| Formula | Symmetry | Case | Method | Remark | Maximum zone-center phonon frequency (no LO-TO splitting) [cm-1] | lab value |
|---|---|---|---|---|---|---|
| trigonal CdHgBe$_{2}$S$_{4}$ | P3m1 | uniaxial [0001] strain of +0.75% | PBEsol | without LO-TO splitting | 609 | - |
| hexagonal nickel(II) sulfide | - | uniaxial [1$\bar{1}$00] strain of -1% | SevenNet-l3i5 (machine-learned potential) | without LO-TO splitting | 300 | unstrained NiS (R3m): highest zone-centre phonon = 370 cm⁻¹ (Raman) |
| trigonal Ga$_{2}$AlAs$_{3}$ | P3m1 | (0001)-plane biaxial strain: +3%, cell clamped out of plane | GFN1-xTB (tight binding) | without LO-TO splitting | 309 | - |
| LaTi2TaO8 | I-4m2 | - | PBE | without LO-TO splitting | 838 | - |
| trigonal Sr$_{2}$H$_{3}$I | P$\bar{3}$m1 | uniaxial [1$\bar{1}$00] strain of -1% | PBE | without LO-TO splitting | 936 | - |
| NbZr3O8 | I4/mmm | - | r²SCAN | without LO-TO splitting | 673 | - |
| wurtzite copper(I) iodide | - | uniaxial [0001] strain of -0.8% | PBE | without LO-TO splitting | 139 | unstrained CuI (F-43m): highest zone-centre phonon = 133 cm⁻¹ (single crystal, 80 K, Raman) |
| monoclinic B$_{4}$N$_{3}$P | Cm | biaxially strained by +0.75% in the (001) plane | PBEsol | without LO-TO splitting | 1072 | - |
| hexagonal molybdenum sulfide selenide (MoSeS) | P$\bar{6}$m2 | - | PET-MAD-S 1.6+D3(BJ) (machine-learned potential) | without LO-TO splitting | 433 | MoSeS (Janus 2H-type monolayer, P3m1): highest zone-centre phonon = 441 cm⁻¹ (monolayer, 298 K, Raman) |
| hexagonal zirconium nitride (ZrN) | P6$_{3}$/mmc | uniaxial [0001] strain of -1% | r²SCAN | without LO-TO splitting | 640 | - |
| L12-ordered PtFe$_{3}$ | - | - | PBE | without LO-TO splitting | 271 | - |
| zinc blende ZnS | - | (001)-plane biaxial strain: +2.4%, cell clamped out of plane | PBEsol | without LO-TO splitting | 257 | unstrained ZnS (F-43m): highest zone-centre phonon = 277.5 cm⁻¹ (16 K, Raman scattering) |
| orthorhombic MnFe$_{2}$Co$_{2}$ | Imm2 | - | MEAM (force field) | without LO-TO splitting | 275 | - |
| hexagonal silica (SiO$_{2}$) | P6$_{4}$22 | biaxially strained by +0.8% in the (0001) plane | PET-MAD-S 1.6 (machine-learned potential) | without LO-TO splitting | 1145 | unstrained SiO2 (P42/mnm): highest zone-centre phonon = 966.2 cm⁻¹ (Raman) |
| monoclinic In$_{3}$Al$_{2}$N$_{4}$Sb | Cm | - | PET-OMAD-S (machine-learned potential) | without LO-TO splitting | 673 | - |
| rhombohedral TiSn$_{3}$S$_{8}$ | R$\bar{3}$m | - | LDA | without LO-TO splitting | 342 | - |
| tetragonal KNa$_{2}$AuO$_{2}$ | I4mm | - | PBE+D3(BJ) | doubtful; without LO-TO splitting | 575 | - |
| monoclinic Sn$_{2}$GeSi$_{5}$ | Pm | - | LDA | without LO-TO splitting | 442 | - |
| cubic TlSnF$_{3}$ | Pm$\bar{3}$m | - | PBEsol | doubtful; without LO-TO splitting | 116 | - |
| tetragonal Y$_{2}$ScInN$_{4}$ | P4mm | - | PBEsol | without LO-TO splitting | 605 | - |
| Sc2PtPdBi2 | R3m | - | PBE | without LO-TO splitting | 225 | - |
| trigonal Al$_{2}$AsSb | P3m1 | under uniaxial strain of +4.5% in the [1$\bar{1}$00] direction, other dimensions fixed | PET-OMat-S (machine-learned potential) | without LO-TO splitting | 330 | - |
| ZrTa2C3 | P-3m1 | +0.8% uniaxial strain along [0001] | PET-OMAD-S (machine-learned potential) | without LO-TO splitting | 671 | - |
| rhombohedral In$_{2}$GaAlS$_{6}$ | R3 | - | MACE-MPA-0 (machine-learned potential) | without LO-TO splitting | 328 | - |
| monoclinic FeNiB$_{8}$ | C2/m | - | PET-OMat-S (machine-learned potential) | without LO-TO splitting | 898 | - |
| YAlN2 | P4/mmm | - | LAK | without LO-TO splitting | 621 | - |
| orthorhombic PbCdSSe | Pmm2 | - | PET-OMat-S (machine-learned potential) | without LO-TO splitting | 233 | - |
| phase III potassium nitrate | - | uniaxial [1$\bar{1}$00] strain of +1% | PBE | without LO-TO splitting | 1342 | - |
| FeCo2Ni | C2/m | - | PET-OMat-S (machine-learned potential) | without LO-TO splitting | 278 | - |
| tetragonal ZnZr$_{2}$ | I4/mmm | - | LDA | without LO-TO splitting | 190 | - |
| rhombohedral chromium(III) telluride (Cr$_{2}$Te$_{3}$) | R$\bar{3}$ | - | PET-OMat-S (machine-learned potential) | without LO-TO splitting | 221 | - |
| orthorhombic Si$_{2}$CGe | Pmm2 | - | PBE | without LO-TO splitting | 595 | - |